When LaY(BO3)2 (Pmn21, no. 31) is calculated with PBEsol ΔSCF, scaled to measurement, the estimated position of the lowest-energy 4f–5d absorption of trivalent cerium is 3.66 eV. We ran HSE06 hybrid DFT on CuBF4 (I-4, no. 82) and found that its computed Eg (direct) is 3.67 eV. When LiNbO3-type MgSnO3 is calculated with r2SCAN meta-GGA, the mean atomic volume is 11 A^3/atom. We ran G0W0 with spin-orbit coupling on CdZnBe2Te4 (I-4) and found that its computed electronic band gap is 2.9 eV. We ran r2SCAN meta-GGA on the (103) facet of La3Al2O7 (I4/mmm, no. 139) and found that its surface energy γ is 1.3 J/m2. When a neutral silicon vacancy (V_Si) in Ca7Mn8Si17O48 (P1, no. 1) (silicon-rich environment) is calculated with r²SCAN+U, the E_form is 1.3 eV. When Fe6GaTe2 (Cmcm, no. 63) is calculated with r2SCAN meta-GGA, the mean atomic volume is 17 A^3/atom. When the (310) surface of Y5Ir4Ge10 (P4/mbm) is calculated with r2SCAN meta-GGA, the surface energy γ is 1.4 J/m2.